Calculated properties

At the PET-OMat-S (machine-learned potential) level, PtSi4C4Sn [#156] shows an E_form of -0.01 eV atom⁻¹.
At the r2SCAN level, Ti2CuPdGa2 [#187] shows a bulk resistivity × MFP, c direction of 4.458 10⁻¹⁶ Ω m².
According to PBEsol, SrAl2HfO6 [#146] has a shear modulus (VRH average) of 96.44 GPa, a Hill-averaged Young's modulus of 242.3 GPa, a second-order elastic constant C11 of 354.6 GPa, a second-order elastic constant C12 of 137.2 GPa and a second-order elastic constant C13 of 71.45 GPa.
At the r2SCAN+rVV10 level, Ge2TeSe6 [#12] (on the lattice of Sn2TeSe6) (remark: without LO-TO splitting) shows a top zone-centre optical mode of 254 cm^-1.
At the TPSS level, HfMo5 [#123] shows a mean density of states in a window of roughly ±0.2 eV centred on EF of 0.523 states/eV per atom.
According to HSE06+D3(BJ), PtNiTe4 [#10] has an E_form of -0.42 eV atom⁻¹.
At the HSE06 level, ordered KLiSe0.5Te0.5 [#99] (+2.4% uniaxial strain along [110]) shows a cell volume per atom of 27.6 Å³/atom.
At the PBEsol level, CaMoO4 [P2/c] (remark: doubtful: it relaxed to a cell whose proportions differ from the given one's by over 8%) shows a cell volume per atom of 12.6 Å³/atom. Measurements on CaMoO4 (I41/a) find a volume of 12.99 Å³/atom (298 K, diffraction).
At the rigid-ion Morse (force field) level, B1 zinc(II) oxide (+0.75% biaxial strain in the (110) plane) shows an E(ε) − E(0) of 1.212 meV atom⁻¹ and an average in-plane stress (σxx + σyy)/2 (tensile > 0) of 2.827 GPa.
At the PBEsol+SOC level, NiCo2Ga3 [#123] shows a calculated Eg of 0.00 eV.
At the PET-OMat-S+D3(BJ) (machine-learned potential) level, KLi2Sb [#160] shows an E_form of -0.54 eV atom⁻¹.
At the HSE06 level, Ga4In2N2SbAs3 [#1] shows an E_form of -0.21 eV atom⁻¹.
According to r2SCAN, ordered In0.75Al0.25As0.5Sb0.5 [#156] (at 2 GPa) has a lattice parameter along the a axis of 4.334 Å, a unit cell dimension c of 14.37 Å, a theoretical density of 5.434 g/cm^3, an average distance from each atom to its closest neighbor of 2.620 Å, a minimum distance from As to its nearest neighbors of 2.448 Å and a maximum first-shell bond length around arsenic of 2.644 Å.
According to r2SCAN0, strontium monoaluminate [#11] has a calculated direct band gap of 7.612 eV. Experiment gives SrAl2O4 (P21) a band gap of 6.5 eV.
According to HSE06, barium trisulfide [#113] (+1% biaxial strain in the (001) plane) has a calculated direct band gap of 2.504 eV, an E(ε) − E(0) of 1.117 meV atom⁻¹ and an average in-plane stress (σxx + σyy)/2 (tensile > 0) of 0.791 GPa. In experiments on BaS3 (P-421m), the optical gap is 2.6 eV (give or take 0.1, at room temperature, from a Tauc plot of transmittance, on a polycrystalline film).
According to PBEsol, SrAuZnSi2 [#119] (remark: without LO-TO splitting) has a top zone-centre optical mode of 407 cm^-1.
According to PBEsol, chalcopyrite zinc germanium diarsenide (-1% uniaxial strain along [100]) has an E(ε) − E(0) of 0.503 meV atom⁻¹ and an axial stress under uniaxial loading (tensile positive) of -0.714 GPa.
At the r2SCAN level, SrCa2PbTe3Se [#6] shows an E_form of -1.65 eV atom⁻¹.
At the PBEsol level, TbNbSi [#129] shows a cell volume per atom of 20.0 Å³/atom.
According to RPA@r2SCAN, tantalum monophosphide [#189] has an E_form of -0.37 eV atom⁻¹.
According to LDA, Te4As3PI4 [#156] has an E_form of -0.29 eV atom⁻¹.
At the HSE06+D3 level, O1-nickel(IV) oxide shows a lowest Γ-point phonon frequency excluding acoustic modes (imaginary reported as negative) of 575.6 cm^-1.
At the r2SCAN level, ordered Cd0.75Zn0.25Se [#121] shows a theoretical density of 5.489 g/cm^3, an average distance from each atom to its closest neighbor of 2.535 Å, a lattice parameter along the a axis of 6.018 Å, a unit cell dimension c of 12.00 Å and a Cd-site bond length averaged over the 4 nearest neighbours of 2.653 Å.
At the PBEsol level, RuPtO4 [#65] (-1.2% biaxial strain in the (001) plane) shows a cell volume per atom of 10.4 Å³/atom.
According to evGW0@r2SCAN, ordered In0.25Ga0.5Al0.25As [#156] has a calculated direct band gap of 1.280 eV.
At the r2SCAN+SOC level, Ca3Hf2ZrN6 [#12] (remark: doubtful: it includes the strain energy of another functional's geometry) shows an E_form of -1.80 eV atom⁻¹.
At the rVV10 level, GeZr2S3Se3 [#156] (-0.75% biaxial strain in the (10-10) plane) shows a lowest Γ-point phonon frequency excluding acoustic modes (imaginary reported as negative) of 22.55 cm^-1.
At the PBEsol level, Ba3La [#187] (on the lattice of Ba3Sr) shows a lowest Γ-point phonon frequency excluding acoustic modes (imaginary reported as negative) of 20.55 cm^-1, a phonon-induced electrical resistivity parallel to the basal plane at room temperature of 107.4 micro-ohm cm, a c-axis resistivity due to electron-phonon scattering at room temperature of 117.3 micro-ohm cm, an electron-phonon interaction constant lambda of 0.443 and an electronic mean free path ℓ at room temperature of 2.852 nm.
At the r2SCAN level, Fe2Co [#65] (remark: without LO-TO splitting) shows a top zone-centre optical mode of 326 cm^-1.
At the PBEsol level, V8Pd [#139] shows a mean density of states in a window of roughly ±0.2 eV centred on EF of 1.014 states/eV per atom, a shear modulus (VRH average) of 66.88 GPa, a Hill-averaged Young's modulus of 180.9 GPa, a second-order elastic constant C11 of 319.9 GPa, a second-order elastic constant C12 of 148.9 GPa and a second-order elastic constant C13 of 152.3 GPa.
At the rigid-ion Morse (force field) level, MgAl2TiO6 [#146] (-2.4% uniaxial strain along [0001]) shows a lowest Γ-point phonon frequency excluding acoustic modes (imaginary reported as negative) of 237.5 cm^-1.
According to PET-OMat-S (machine-learned potential), MgYScPt2 [#119] has a cell volume per atom of 21.0 Å³/atom.